First-principles data

Within DFT (PBEsol), Cu (+0.5% biaxial strain parallel to (110)) is found to have an average volume per atom of 11.4 Å^3/atom. When unstrained Cu (Fm-3m) is measured, the volume is 11.58 Å³/atom (diffraction).
Within DFT (PBEsol), Se1 Te3 Zn4 in P4/mmm, tetragonal (remark: without LO-TO splitting) is found to have a highest phonon wavenumber at q = 0 (without LO–TO splitting) of 158 cm^-1.
Hf2 Mo1 Si6 in C222, orthorhombic was studied in DFT (PBEsol) (remark: without LO-TO splitting), where its highest phonon wavenumber at q = 0 (without LO–TO splitting) equals 399 cm^-1.
Within DFT-LDA, 1T-NbSe2 (P = 8 GPa) (remark: without LO-TO splitting) is found to have a highest phonon wavenumber at q = 0 (without LO–TO splitting) of 330 cm^-1.
Cu1 Pd3 in P6_3/mmc, hexagonal was studied in EAM (force field), where its modulus of rigidity (Hill average) equals 47.67 GPa, its Hill-averaged Young's modulus equals 131.1 GPa, its elastic constant C11 equals 256.9 GPa, its elastic constant C12 equals 156.4 GPa, its elastic constant C13 equals 119.8 GPa and its elastic constant C33 equals 266.2 GPa.
Within SOGGA11, In1 P4 Sn1 Tl1 Zn1 in I-4, tetragonal (remark: doubtful: the gap is so narrow that the bands may be inverted) is found to have a m_h* (harmonic average over directions) of 0.063 mₑ.
Within DFT (PBEsol), Au3 K3 P2 in R-3m, rhombohedral is found to have an average volume per atom of 25.9 Å^3/atom.
Ca1 Hf1 N2 in I4_1/amd, tetragonal was studied in r2SCAN meta-GGA (remark: without LO-TO splitting), where its highest phonon wavenumber at q = 0 (without LO–TO splitting) equals 563 cm^-1.
Al2 Ga1 N3 in Immm, orthorhombic (+0.75% biaxial strain parallel to (010)) was studied in HSE06 hybrid DFT, where its theoretical smallest direct gap equals 4.112 eV. Experiment gives Al2 Ga1 N3 (alloy, P63mc) a band gap of 4.87 eV (film, optical transmittance and reflectance).
Within DFT (PBEsol), Se3 Ti2 in R-3c, rhombohedral is found to have an elastic constant C33 of 154.6 GPa, an elastic constant C44 of 69.49 GPa, a Poisson's ratio (Voigt–Reuss–Hill average) of 0.263, a polycrystalline longitudinal elastic wave velocity v_l of 5.278 km/s, a S-wave velocity of the polycrystalline material of 2.995 km/s and a θ_D from the mean sound velocity of 366.6 K.
Within evGW0@r²SCAN, scheelite-type BaWO4 in I4_1/a, tetragonal (-2% biaxial strain parallel to (001)) is found to have a theoretical bandgap energy of 7.39 eV.
Br1 Ca1 In1 O2 in C2/m, monoclinic was studied in r2SCAN meta-GGA, where its theoretical bandgap energy equals 3.36 eV.
N1 Y2 in P-3m1, trigonal was studied in HSE06 hybrid DFT, where its theoretical bandgap energy equals 0.00 eV.
Ag1 Al2 Sc3 Se8 in R3m, rhombohedral was studied in DFT (PBEsol), where its lowest zone-center optical phonon frequency (negative if imaginary) equals 53.09 cm^-1.
Within DFT (PBEsol), Mo2 Nb3 Ru2 in R-3m, rhombohedral is found to have a lowest zone-center optical phonon frequency (negative if imaginary) of 128.3 cm^-1, a phonon resistivity ρ_ph perpendicular to c at T = 300 K of 36.23 uOhm cm, a phonon contribution to the c-axis resistivity at 300 K of 43.56 uOhm cm, an electron-phonon coupling parameter of 0.930 and an electronic mean free path at T = 300 K of 2.963 nm.
Ba2 H4 Pt1 in I4/mmm, tetragonal was studied in HSE06 hybrid DFT, where its theoretical bandgap energy equals 2.35 eV.
Within r²SCAN+D3(BJ)-ATM, Ge2 O7 Y2 in P2_1/m, monoclinic is found to have a one-third of the trace of the high-frequency dielectric tensor of 3.375 and an orientationally averaged refractive index in the long-wavelength limit of 1.837. Experiment gives Ge2 O7 Y2 (P41212) a refractive index of 1.84.
Ba3 P4 Zn2 in C2/m, monoclinic was studied in HSE06 hybrid DFT, where its theoretical bandgap energy equals 0.23 eV.
Within DFT (PBEsol), Al1 As1 In3 P1 Sb2 in Cm, monoclinic is found to have a bulk modulus B of 53 GPa.
Ag1 Hg1 Mg2 Zn2 in C2/m, monoclinic (+1.5% biaxial strain parallel to (001)) was studied in DFT (PBEsol), where its average volume per atom equals 18.3 Å^3/atom.
Hf1 O6 Si1 Sn2 in R3, rhombohedral (-2% biaxial strain parallel to (0001)) was studied in HSE06 hybrid DFT, where its theoretical smallest direct gap equals 4.176 eV.
Hf1 In1 Pd2 in P4/mmm, tetragonal was studied in HISS, where its lowest zone-center optical phonon frequency (negative if imaginary) equals 85.79 cm^-1.
Al2 Ga1 In1 N2 Sb2 in Pm, monoclinic was studied in MS0, where its average volume per atom equals 19.7 Å^3/atom.
Within rVV10, S1 Se2 Sn2 Te1 in P3m1, trigonal is found to have a N(E) within ~0.2 eV of E_F of 0.302 states/eV per atom, a modulus of rigidity (Hill average) of 12.23 GPa, a Hill-averaged Young's modulus of 32.54 GPa, an elastic constant C11 of 71.90 GPa, an elastic constant C12 of 31.29 GPa and an elastic constant C13 of 21.01 GPa.
Within r²SCAN+SOC, Cu5 Si1 Sn1 in P4/mmm, tetragonal is found to have a N(E) within ~0.2 eV of E_F of 0.268 states/eV per atom.
Within HSE06 hybrid DFT, Ba2 O6 Ta1 Tl1 in Fm-3m, cubic (ε_[001] = -0.8%, uniaxial) is found to have a theoretical bandgap energy of 4.04 eV.
Within DFT (PBEsol), Mo1 Pt1 Ti1 V1 in F-43m, cubic is found to have a θ_D from the mean sound velocity of 392.8 K.
Within DFT (PBEsol), As1 Cd1 F1 Mg1 O4 in C2/c, monoclinic is found to have a theoretical bandgap energy of 2.56 eV.
TaNbC2 in Pmmn was studied in DFT (PBEsol), where its lowest zone-center optical phonon frequency (negative if imaginary) equals 115.6 cm^-1.
Ag1 Cd2 Nb1 in P4/mmm, tetragonal was studied in DFT (PBEsol), where its room-temperature resistivity equals 15.5 uOhm cm.
C1 Hf2 N3 Nb2 in Pmm2, orthorhombic was studied in HSE06 hybrid DFT (remark: doubtful: it includes the strain energy of another functional's geometry), where its E_f equals -1.28 eV/atom.
Within HISS, Mo1 Si4 Zr5 in P4/m, tetragonal is found to have an average volume per atom of 17.7 Å^3/atom.